Computed values

crystal & symmetry & case & method & average volume per atom [Å3/atom] & observed \\
\hline
CoCs$_{3}$Cl$_{5}$ & I4/mcm, no. 140 & - & r2SCAN+U & 34.7 & volume = 32.97 Å³/atom (diffraction) \\
Na6MgF8 & Fm-3m & - & DFT (r2SCAN) & 12.8 & - \\
neodymium orthoborate & R-3c, no. 167 & - & DFT (r2SCAN) & 13.3 & NdBO3 (P-1): volume = 12.10 Å³/atom (293 K, diffraction) \\
CrSrHO$_{2}$ & P3$_{1}$21, no. 152 & - & DFT (PBE) & 11.4 & - \\
CaLiP & Pnma, no. 62 & - & DFT (r2SCAN) & 19.0 & - \\
KC$_{8}$Br & Cmmm, no. 65 & - & r2SCAN+rVV10 & 14.4 & - \\
MoCoF$_{6}$ & R-3, no. 148 & - & r2SCAN+U & 13.3 & - \\
PdCu$_{2}$O$_{3}$ & C2/c, no. 15 & - & DFT (r2SCAN) & 11.3 & - \\
Zn$_{3}$NaK$_{2}$P$_{3}$ & P-6m2, no. 187 & - & hybrid DFT (HSE06) & 23.4 & - \\
Zn$_{2}$Ba$_{3}$As$_{4}$ & C2/m, no. 12 & - & DFT (PBE) & 28.5 & volume = 28.08 Å³/atom (296 K, diffraction) \\
Al$_{2}$KH$_{7}$ & P-1, no. 2 & - & DFT (r2SCAN) & 11.2 & - \\
Ac$_{2}$YO$_{3}$I$_{3}$ & P2$_{1}$/m, no. 11 & NM calculation & r2SCAN+rVV10 & 26.5 & - \\